At the r²SCAN level, wurtzite CdTe (space group P63mc) (started as wurtzite) shows a unit-cell parameter a of 4.632 angstrom, a length of lattice vector c of 7.597 angstrom, a density of 5.647 g cm⁻³, an average nearest-neighbor distance of 2.839 angstrom and a shortest Cd–X distance (X any atom) of 2.839 angstrom. In the lab, it shows a = 4.57, c = 7.47 Å (wurtzite, 298 K) and a density of 5.9 g/cm³ (wurtzite, 300 K). According to SevenNet-0 (machine-learned potential), LiScTe2 (space group R3m) (remark: without LO-TO splitting) has a maximum zone-center phonon frequency (no LO-TO splitting) of 280 cm⁻¹. According to GGA-PBE, tetragonal TiGeO4 (space group P-421m, No. 113) (-2.25% isotropic strain within the (001) plane) has a volume of 10 Å³/atom. According to GGA-PBEsol, trigonal In3Ga2AlN6 (space group P3m1, No. 156) (remark: doubtful: the gap is so narrow that the bands may be inverted) has a direction-averaged hole mass mh (harmonic mean) of 0.195 m_e. At the GGA-PBE level, wurtzite CdS (space group P63mc) (+0.75% biaxial strain in the (0001) plane) (remark: without LO-TO splitting) shows a maximum zone-center phonon frequency (no LO-TO splitting) of 278 cm⁻¹. In the lab, CdS (F-43m) shows a highest zone-centre phonon of 246 cm⁻¹ (film, 4.1 nm, 100 K, in situ resonant Raman). According to GGA-PBE, trigonal LaYO3 (space group P3m1, No. 156) (remark: without LO-TO splitting) has a maximum zone-center phonon frequency (no LO-TO splitting) of 479 cm⁻¹. At the rigid-ion Morse (force field) level, h-BN-type MgO (-0.8% isotropic strain within the (11-20) plane) (remark: without LO-TO splitting) shows a maximum zone-center phonon frequency (no LO-TO splitting) of 626 cm⁻¹. As measured, unstrained MgO (rocksalt, Fm-3m) has a highest zone-centre phonon of 401 cm⁻¹ (powder, IR absorption). According to r²SCAN, orthorhombic TaTi2Co6 (space group C222, No. 21) has a theoretical E_gap of 0.0 eV. According to PET-OMat-S (machine-learned potential), hexagonal Ti7Nb2 (space group P-6m2, No. 187) (remark: without LO-TO splitting) has a maximum zone-center phonon frequency (no LO-TO splitting) of 247 cm⁻¹. According to GGA-PBE, monoclinic InGa2AlP4 (space group Pm, No. 6) (+2% [001] uniaxial strain, lateral dimensions fixed) has an average nearest-neighbor distance of 2.416 angstrom, a shortest center-to-vertex distance in the Ga coordination polyhedron of 2.373 angstrom and a maximum first-shell bond length around gallium of 2.453 angstrom. At the PBE0@PBE level, YLiS2O8 (space group Amm2) (at 10 GPa) shows a theoretical lowest direct band-gap energy E_dir of 8.493 eV. At the GGA-PBEsol level, trigonal ordered Ga0.5Al0.5Sb (space group P3m1, No. 156) shows a volume of 29 Å³/atom. According to GGA-PBE, WMoO6 (space group Cmm2) (+1.5% uniaxial strain along [010]) (remark: doubtful) has an average nearest-neighbor distance of 1.786 angstrom and a maximum first-shell bond length around molybdenum of 1.788 angstrom. At the MACE-MPA-0 (machine-learned potential) level, orthorhombic Ag5PS4 (space group Cmc21, No. 36) shows a volume of 23 Å³/atom. At the HSE06@PBE level, monoclinic Sn2Pb3SeTe4 (space group Cm, No. 8) shows a theoretical lowest direct band-gap energy E_dir of 0.481 eV. At the SCAN level, monoclinic Y2Sc3GaN6 (space group Cm, No. 8) shows a conduction-band effective mass of 0.31 m_e. At the rev-vdW-DF2 level, hexagonal ZrMoSe4 (space group P-6m2, No. 187) (at the lattice parameters of ZrMoS4) shows a near-Fermi-level density of states (DOS, window half-width ≈ 0.2 eV) of 0.258 states/eV per atom, a direction-averaged Drude plasma frequency of 1.705 eV, a basal-plane Drude plasma energy ħω_p of 2.059 eV, a ħω_p,c of 0.494 eV, a ρ0λ averaged over transport directions of 45.58 10⁻¹⁶ Ω m² and a basal-plane resistivity scaling figure of merit (ρ0λ) of 31.77 10⁻¹⁶ Ω m². At the MACE-MPA-0 (machine-learned potential) level, tetragonal PbSiGe2 (space group P-4m2, No. 115) shows an elastic stiffness coefficient c44 of 19.69 GPa, a Poisson's ratio (Hill) of 0.327, a longitudinal sound velocity vl (polycrystalline) of 3.249 km/s, a polycrystalline transverse sound velocity of 1.647 km/s and a Debye temperature from elastic constants of 185.1 K. At the GGA-PBEsol level, tetragonal HfSiSe (space group P4/nmm, No. 129) (+1% isotropic strain within the (001) plane) shows an average in-plane stress (σxx + σyy)/2 (tensile > 0) of 2.207 GPa. At the GGA-PBE level, tetragonal Pb2NbRuO6 (space group P4/mmm, No. 123) (-0.75% isotropic strain within the (001) plane) shows a volume of 13 Å³/atom. According to MACE-MPA-0 (machine-learned potential), rock-salt ErS (remark: not the ground state) has a volume of 20 Å³/atom. When ErS (Fm-3m) is measured, the volume is 20.15 Å³/atom (diffraction). At the GGA-PBE level, cubic PbZrO3 (space group Pm-3m, No. 221) shows a theoretical E_gap of 2.3 eV. According to GGA-PBEsol, tetragonal LaPt2Si2 (space group I4/mmm, No. 139) has a formation energy per atom of -1.1 eV atom⁻¹. According to GGA-PBEsol, GaAlPSb (space group Pmm2) has a modulus of rigidity (Hill average) of 37.14 GPa, an aggregate Young's modulus Y (VRH) of 93.81 GPa, a Poisson's ratio (Hill) of 0.263, a HV (empirical estimate) of 5.608 GPa and a longitudinal sound velocity vl (polycrystalline) of 5.209 km/s. According to MACE-MPA-0 (machine-learned potential), MnFeNi6 (space group Fm-3m) (-0.75% biaxial strain in the (001) plane) has a strain-induced change in total energy of 1.232 meV atom⁻¹ and an average in-plane stress (σxx + σyy)/2 (tensile > 0) of -2.380 GPa. According to GGA-PBE, hcp Nb (space group P63/mmc) has a volume of 19 Å³/atom. Experiment gives Nb (Im-3m) a volume of 18.07 Å³/atom (diffraction). At the PET-OMat-S (machine-learned potential) level, orthorhombic MnCoPt2Ni4 (space group Pmm2, No. 25) (remark: without LO-TO splitting) shows a maximum zone-center phonon frequency (no LO-TO splitting) of 254 cm⁻¹. According to GGA-PBEsol, orthorhombic AgCu3In2 (space group Amm2, No. 38) (-1.2% isotropic strain within the (001) plane) (remark: doubtful) has a strain-induced change in total energy of 1.693 meV atom⁻¹. According to GGA-PBE, hexagonal Cd2In2O5 (space group P63/mmc, No. 194) has a modulus of rigidity (Hill average) of 26.13 GPa, an aggregate Young's modulus Y (VRH) of 72.95 GPa, an elastic stiffness coefficient c11 of 157.6 GPa, an elastic stiffness coefficient c12 of 117.3 GPa, an elastic stiffness coefficient c13 of 79.94 GPa and an elastic stiffness coefficient c33 of 179.4 GPa. At the SevenNet-l3i5 (machine-learned potential) level, rhombohedral BaHgS2 (space group R-3m, No. 166) (remark: without LO-TO splitting) shows a maximum zone-center phonon frequency (no LO-TO splitting) of 337 cm⁻¹. According to PBE+U, tetragonal GdNi9Si4 (space group I4/mcm, No. 140) has a largest atomic spin magnetic moment of 6.900 μ_B. At the optB86b-vdW level, trigonal GeInSb3S7 (space group P3m1, No. 156) (at the lattice parameters of GeBiSb3S7) shows a direction-averaged hole mass mh (harmonic mean) of 1.573 m_e.